First-principles data

formula & symmetry & system & functional & remark & result & experiment \\
\hline
rhombohedral ordered AlP0.875Sb0.125 & #160 & - & MACE-MPA-0 (machine-learned potential) & - & GH 39.77 GPa; modulus of elasticity (Hill average) 103.8 GPa; elastic modulus C11 151.3 GPa; elastic modulus C12 61.80 GPa; elastic modulus C13 53.25 GPa; elastic modulus C33 162.4 GPa & - \\
trigonal AsCuS2 & #156 & - & DFT (PBEsol) & doubtful & average high-frequency dielectric constant 25.25; directionally averaged long-wavelength refractive index 5.025 & - \\
trigonal Ge2Ga2Te5 & #164 & +2.4% biaxial strain in the (0001) plane, other dimensions held & DFT-LDA & doubtful: the k-mesh, or the interpolation on it, may be too coarse & D(E) averaged from about 0.2 eV below to about 0.2 eV above EF 0.338 states/eV per atom & - \\
trigonal In4N3Sb & #156 & - & DFT (PBE) & doubtful: the cell is unstable against strain in DFT & elastic modulus C11 119.3 GPa; elastic modulus C12 54.30 GPa; elastic modulus C13 13.80 GPa; elastic modulus C33 32.02 GPa; elastic modulus C44 -18.51 GPa & - \\
fcc titanium & - & - & DFT (PBEsol) & - & elastic modulus C44 59.84 GPa; Poisson's ratio (Hill) 0.355; isotropic aggregate VP 5.908 km s⁻¹; S-wave velocity of the polycrystalline material 2.801 km s⁻¹; Debye temperature from elastic wave velocities 367.5 K & Ti (P63/mmc): longitudinal speed of sound = 5.99 km/s (298 K), transverse speed of sound = 3.12 km/s; Ti (alpha, hcp, P63/mmc): Poisson's ratio = 0.33 (commercially pure); Ti (hcp, P63/mmc): Debye temperature = 425 K (calorimetric, low-temperature limit, critically evaluated) \\
ordered Zn0.5Hg0.5Br2 & - & 2D form, +3.6% biaxial strain in its plane & HSE06@PBE & - & calculated smallest direct gap 3.192 eV & - \\
columbite titanium dioxide & - & +1% uniaxial strain along [001], other dimensions held & DFT-LDA & - & harmonic mean of the directional hole effective masses 1.373 m_0; elastic strain energy 1.016 meV atom⁻¹; tension-positive uniaxial stress 3.872 GPa & unstrained TiO2 (anatase, I41/amd): hole mass = 0.8 m_e (298 K) \\
tetragonal hafnium vanadium tungsten nitride HfV2WN2 & #99 & - & LAK & doubtful: it includes the strain energy of another functional's geometry & E_form -0.74 eV/atom & - \\
monoclinic TeSe5 & #5 & +1.2% biaxial strain in the (001) plane & PBE+D3(BJ) & doubtful: the gap is so narrow that the bands may be inverted & harmonic mean of the directional hole effective masses 0.197 m_0 & - \\
tetragonal Y-Ru-Al compound YRu4Al8 & #139 & - & DFT (PBEsol) & - & E_form -0.53 eV/atom & - \\
Sn3Si5 & Pm & - & DFT (PBE) & - & E_form 0.14 eV/atom & - \\
cubic sodium fluoride & #221 & - & DFT (PBE) & - & electron effective mass 0.53 m_0 & - \\
orthorhombic Ni-Ga-Bi compound Ni2GaBi & #31 & - & LAK & - & D(E) averaged from about 0.2 eV below to about 0.2 eV above EF 0.585 states/eV per atom & - \\
trigonal K3NaCr2O8 & - & - & r2SCAN meta-GGA & - & unit-cell parameter a 5.822 Å; c 7.487 Å; density ρ 2.813 g/cm3; avg. NN distance rNN 1.923 Å; shortest Na–X distance (X in the first shell) 2.335 Å; d_max from Na to its first coordination shell 2.335 Å & a = 5.857, c = 7.521 Å (X-ray diffraction), density = 2.767 g/cm³ (hexagonal) \\
rhombohedral yttrium scandium aluminum nitride YSc2Al2N5 & #166 & - & r2SCAN meta-GGA & - & harmonic mean of the directional hole effective masses 0.451 m_0 & - \\
rhombohedral GaAlPSb & #160 & - & DFT (PBE) & - & volume per atom 25.5 A^3/atom & - \\
tetragonal Zn2BNbAs4 & #82 & - & PET-MAD-S 1.6 (machine-learned potential) & - & B0 76 GPa & - \\
trigonal Cd3S2Se & #164 & +1% biaxial strain in the (10-10) plane & DFT (PBEsol) & - & c 9.609 Å; density ρ 6.384 g/cm3; avg. NN distance rNN 2.722 Å; shortest Se–X distance (X in the first shell) 2.793 Å; d_max from Se to its first coordination shell 2.809 Å; (10-10) out-of-plane strain -0.985 % & - \\
cubic ordered Al0.75In0.25N & #221 & - & PET-OMat-S (machine-learned potential) & without LO-TO splitting & highest phonon wavenumber at q = 0 (without LO–TO splitting) 728 cm^-1 & - \\
monoclinic AgInSTe & #9 & P1 order with 67% unlike pairs & DFT (PBE) & - & volume per atom 29.7 A^3/atom & - \\
orthorhombic cesium lead bromide & #38 & - & PET-MAD-S 1.6 (machine-learned potential) & - & volume per atom 40.7 A^3/atom & CsPbBr3 (Pnma): volume = 39.66 Å³/atom (293 K, diffraction) \\
rhombohedral Sc-Ag-Al compound Sc2Ag5Al & #166 & - & r2SCAN meta-GGA & - & calculated band gap Eg 0.00 eV & - \\
gold & - & - & DFT-LDA & - & D(E) averaged from about 0.2 eV below to about 0.2 eV above EF 0.285 states/eV per atom; average vF 13.31 10⁵ m/s & - \\
trigonal LaAgOSe & #156 & - & MACE-MPA-0 (machine-learned potential) & doubtful & volume per atom 24.0 A^3/atom & - \\